Q: What does r2SCAN give for Zr2TiPtSi4 in #6 (-2% isotropic strain within the (001) plane)?
A: The lattice constant a is 4.936 Å, the lattice constant b is 3.642 Å, the lattice constant c is 7.362 Å, the density is 6.748 g/cm³, the mean distance to the nearest neighbour is 2.471 Å and the shortest distance from Ti to its first shell of neighbours is 2.652 Å.

Q: What does PBE give for Si7C in #156 (+0.8% [11-20] uniaxial strain)?
A: The lattice constant a is 3.678 Å, the lattice constant c is 12.20 Å, the density is 2.410 g/cm³, the mean distance to the nearest neighbour is 2.190 Å, the shortest distance from C to its first shell of neighbours is 1.918 Å and the longest distance from C to its first shell of neighbours is 1.918 Å.

Task: estimate the PBE result for Zn3As2 in Pn-3m (at 4 GPa).
Answer: lattice constant a 5.827 Å, density 5.807 g/cm³, mean distance to the nearest neighbour 2.523 Å and mean distance from the As site to its 6 nearest neighbours 2.523 Å
Experiment gives Zn3As2 (Pn-3m) at ambient pressure a = 5.81 Å (diffraction). Experiment gives Zn3As2 (phase not stated) at ambient pressure a density of 5.609 g/cm³ (300 K, X-ray).

Q: What does PBE give for Hf2Zr3CN4 in #107?
A: The lattice constant a is 3.246 Å, the lattice constant c is 23.04 Å, the density is 9.562 g/cm³, the mean distance to the nearest neighbour is 2.277 Å, the shortest distance from Zr to its first shell of neighbours is 2.294 Å and the longest distance from Zr to its first shell of neighbours is 2.356 Å.

Task: estimate the PBEsol result for InAl3O6 in #8.
Answer: lattice constant a 12.24 Å, lattice constant b 3.047 Å, lattice constant c 5.826 Å, density 4.576 g/cm³, mean distance to the nearest neighbour 1.824 Å and β of the conventional cell 103.0 °

Q: What does PBE give for HfZr5Ti4Si6 in #38 (+1% isotropic strain within the (001) plane)?
A: The lattice constant a is 5.375 Å, the lattice constant b is 13.61 Å, the lattice constant c is 7.760 Å, the density is 5.819 g/cm³, the mean distance to the nearest neighbour is 2.707 Å and the shortest distance from Si to its first shell of neighbours is 2.709 Å.

Task: estimate the PBEsol result for CaPb2Zr3O9 in #38.
Answer: lattice constant a 12.30 Å, lattice constant b 5.818 Å, lattice constant c 5.998 Å, density 6.748 g/cm³, mean distance to the nearest neighbour 2.082 Å and shortest distance from Pb to its first shell of neighbours 2.335 Å

Q: What does PBEsol give for IrRhNiAl3 in #99?
A: The lattice constant a is 2.956 Å, the lattice constant c is 8.774 Å, the density is 9.418 g/cm³ and the mean distance to the nearest neighbour is 2.536 Å.